DFT results

crystal	symmetry	system	experimental value	theory	remark	result
Hf3Pt	P63/mmc	at 2.5 GPa	-	DFT-PBEsol	-	electronic density of states near the Fermi level (within about 0.2 eV) 1.002 states/eV per atom
Mo3ReS4Se4	No. 156	-	-	GFN1-xTB (tight binding)	doubtful: it relaxed to a cell whose proportions differ from the given one's by over 8%	atomic volume 18.7 Å^3/atom
EuSnNSb	P3m1	-	-	DFT-PBE	-	crystallographic density Dx 6.840 g cm⁻³; mean NN distance 2.415 angstrom; a-axis length 3.711 angstrom; c-axis length 8.273 angstrom; average distance from the Sb site to its first coordination shell 2.898 angstrom
Ru6GeSn	No. 166	-	-	DFT (LDA)	doubtful	ΔHf 0.20 eV atom⁻¹
SiC	No. 194	lattice parameters set to GeC values	unstrained SiC (alpha, wurtzite, P63mc): electron mass 0.6 m_e (300 K)	DFT (LDA)	-	conduction-band effective mass 0.12 m_e
As4S3Te3	No. 10	-	-	PBE+D3(BJ)	-	calculated band gap 0.00 eV
HfZrSiGeO8	No. 119	-	-	mBJ	doubtful	conduction-band effective mass 2.77 m_e
CoNiAl2	No. 10	-	-	DFT-PBE	-	total magnetic moment per atom 0.03 Bohr magnetons per atom
Ga2SiTe	No. 156	(0001) biaxial strain, ε = +1%	-	PET-OMat-S+D3(BJ) (machine-learned potential)	-	atomic volume 26.0 Å^3/atom
HgZn2SeTe2	No. 156	(0001) biaxial strain, ε = -3.6%	-	PET-OMat-S (machine-learned potential)	-	E_strain 18.47 meV/atom; mean in-plane normal stress in the tension-positive convention -2.865 GPa
NbNBr	No. 31	-	-	DFT-PBEsol	-	ΔHf -0.93 eV atom⁻¹
wurtzite BN	-	-	BN (hexagonal, P63/mmc): band gap 6.4 eV (approximate)	B3LYP	-	calculated band gap 7.29 eV
pseudobrookite-type MgTi2O5	-	(001) biaxial strain, ε = -2%	-	rigid-ion Morse (force field)	-	E_strain 10.65 meV/atom; mean in-plane normal stress in the tension-positive convention -7.526 GPa
GdCl3	No. 176	-1% uniaxial deformation along [0001]	-	DFT-PBEsol	-	maximum local spin moment 6.791 μB; E_strain 0.288 meV/atom; uniaxial stress (tension positive) -0.396 GPa
PtFe	Pm-3m	-	PtFe (P4/mmm): volume 13.70 Å³/atom (diffraction)	r2SCAN+rVV10	not the ground state	atomic volume 14.1 Å^3/atom
Sn2BiTaO6	Amm2	-	-	HSE06@PBE	-	calculated min. direct gap 3.434 eV
GeSi2N4	R3m	+3% uniaxial strain along [0001]	-	HSE03	-	calculated min. direct gap 3.335 eV
K2TaNbO6	No. 123	(110) biaxial strain, ε = +1%	-	DFT-PBEsol	-	out-of-plane strain normal to (110) -0.659 %
TaNbW2	No. 12	C2/m site ordering, fraction of unlike pairs = 44%	-	PET-MAD-S 1.6 (machine-learned potential)	-	ΔHf -0.05 eV atom⁻¹
α-SnO	No. 129	(001) biaxial strain, ε = +1%	unstrained SnO (litharge type (B10), P4/nmm): a = 3.796 Å; unstrained SnO (tetragonal, P4/nmm): density 6.446 g/cm³ (273 K)	rVV10	-	a-axis length 3.929 angstrom; c-axis length 4.898 angstrom; crystallographic density Dx 5.916 g cm⁻³; mean NN distance 2.277 angstrom; minimum distance from O to its nearest neighbors 2.277 angstrom; longest O–X distance (X = first-shell neighbor) 2.277 angstrom
Ag5CuSn6	No. 164	-	-	DFT-PBEsol	-	crystallographic density Dx 8.380 g cm⁻³; mean NN distance 2.744 angstrom; a-axis length 4.297 angstrom; c-axis length 16.29 angstrom; mean distance between the silver site and the 8 closest atoms 2.822 angstrom
SiGe	C2/c	at 1.5 GPa	Si0.5Ge0.5 (alloy, amorphous): optical gap 1.45 eV (film, hydrogenated a-Si,Ge:H, about 50 at.% Ge, glow discharge, Tauc plot)	DFT-PBEsol	-	calculated band gap 0.41 eV
GaP	No. 216	lattice parameters set to InP values	unstrained GaP (zincblende, F-43m): shear modulus 58 GPa (isotropic polycrystal average), Young's modulus 142.9 GPa (isotropic polycrystal average), Poisson's ratio 0.307	PET-OMAD-S (machine-learned potential)	-	shear modulus (VRH average) 35.16 GPa; polycrystalline Young's modulus (Hill) 68.98 GPa; C11 62.85 GPa; C12 1.80 GPa; C44 38.64 GPa; Poisson's ratio (Voigt–Reuss–Hill average) -0.019
Bi3SbTe6	-	2D sheet, uniaxially strained by -2.4% along a shortest lattice vector	-	DFT-PBE	-	in-plane strain perpendicular to the loading direction 0.586 %